| Compound | Space group | Case | observed | Theory | Remark | Result |
|---|---|---|---|---|---|---|
| ZnGeSb2 | R3m | - | - | HSE06 | - | theoretical band-gap energy 0.00 eV |
| InSeS | C2/m | - | - | PET-MAD-S 1.6+D3(BJ) (machine-learned potential) | - | atomic volume 23.1 Å³ per atom |
| TaWMo4CuIr | Pmm2 | +1% biaxial strain in the (010) plane | - | HISS | - | atomic volume 15.3 Å³ per atom |
| CoCu | Pmma | at a pressure of 20 GPa | - | PBEsol+SOC | - | theoretical band-gap energy 0.00 eV |
| MnFe3Ga4 | P4/mmm | with the lattice vectors of MnFe3Al4 | - | LDA | - | theoretical band-gap energy 0.00 eV |
| NbWMoS6 | P3m1 | -3% uniaxial strain along [11-20] | - | r2SCAN+D3(BJ) | - | cell length a 3.221 Å; c-axis lattice parameter 18.32 Å; calculated density 5.815 g/cc; average nearest-neighbor distance ⟨dNN⟩ 2.409 Å; shortest S–neighbor distance in the first coordination shell 2.394 Å; maximum distance from S to its first-shell neighbors 2.451 Å |
| NbIr2 | Cmcm | - | - | r²SCAN | - | atomic volume 15.3 Å³ per atom |
| CsMg3ZnBiAs2 | Pmm2 | - | - | PET-OMat-S (machine-learned potential) | - | compression modulus 22 GPa |
| CaGe2O5 | P-1 | - | - | r²SCAN | - | direction-averaged hole mass mh (harmonic mean) 2.749 mₑ |
| PtCuF6 | R-3 | at a pressure of 4 GPa | PtCuF6 (P-1) at ambient pressure: volume = 12.28 Å³/atom (diffraction) | GGA-PBEsol | - | atomic volume 11.3 Å³ per atom |
| BaAg2SiO3Se | Cmm2 | +2% biaxial strain in the (100) plane, other dimensions held | - | GGA-PBEsol | - | strain energy Es 5.255 meV/atom; average in-plane stress (tensile positive) 2.268 GPa |
| MoCr2C | Cmcm | - | - | PET-OMat-S (machine-learned potential) | - | ΔHf -0.08 eV atom⁻¹ |
| TiRuSb2O8 | Amm2 | - | - | GGA-PBEsol | - | electronic density of states near the Fermi level (within about 0.4 eV) 0.405 states/eV per atom |
| Sn3N4 | Pnma | - | - | r²SCAN | doubtful | mean electronic dielectric constant ε∞ 8.583; directionally averaged long-wavelength refractive index 2.930 |
| FeCo5 | Cmmm | - | - | LDA | - | net magnetization 1.72 μB per atom |
| MnRh2SO8 | P2/m | - | - | r²SCAN | - | electronic density of states near the Fermi level (within about 0.4 eV) 0.309 states/eV per atom; spin polarization near the Fermi level 35.33 %; highest spin moment of any atom 3.084 μ_B |